DFT results

Crystal  Symmetry  Case  Functional  Remark  Result  expt.
PbNb2O6  C2/m  +3% biaxial strain in the (001) plane  HSE06  -  calculated E$_{g}$ (direct) 4.093 eV; strain energy 16.35 meV/atom; ⟨σ$_{∥}$⟩ (tension positive) 5.777 GPa  -
orthorhombic lanthanum yttrium molybdenum nitride LaYMo$_{2}$N$_{6}$  Amm2  -  PBEsol  doubtful  average ε$_{∞}$ 9.777; isotropically averaged refractive index n(λ → ∞) 3.127  -
tetragonal Ti-Ni compound Ti$_{2}$Ni  I4/mmm  -  MACE-MPA-0 (machine-learned potential)  without LO-TO splitting  highest Γ-point phonon frequency 303 cm^-1  -
rhombohedral titanium molybdenum sulfide TiMoS$_{4}$  R3m  -  r²SCAN+SOC  -  calculated band-gap energy 0.00 eV  -
zinc-blende indium monophosphide  -  under biaxial strain of -1% in the (110) plane  PBEsol  -  atomic volume 25.1 Å3/atom  unstrained InP (F-43m): volume 25.27 Å³/atom (diffraction)
monoclinic Sr$_{2}$Nb$_{2}$O$_{7}$ (strontium pyroniobate)  C2/m  -  r²SCAN  -  aggregate shear-wave velocity V$_{S}$ 2.346 km/s; Θ$_{D}$ (elastic) 301.3 K  -
tetragonal magnesium yttrium scandium arsenide MgY$_{2}$ScAs  P4/mmm  -  PBEsol  -  wavenumber of the lowest-lying optical phonon at the Brillouin zone centre (negative if imaginary) 70.02 cm^-1  -
orthorhombic Ta-Nb-V-Al compound TaNbV$_{2}$Al$_{2}$  Imm2  -  SevenNet-0 (machine-learned potential)  doubtful: it relaxed to a cell whose proportions differ from the given one's by over 8%  highest zone-center phonon frequency of the computed cell 393.2 cm^-1; formation energy referenced to the Imma phases of TaVAl and NbVAl 1.138 meV/atom  -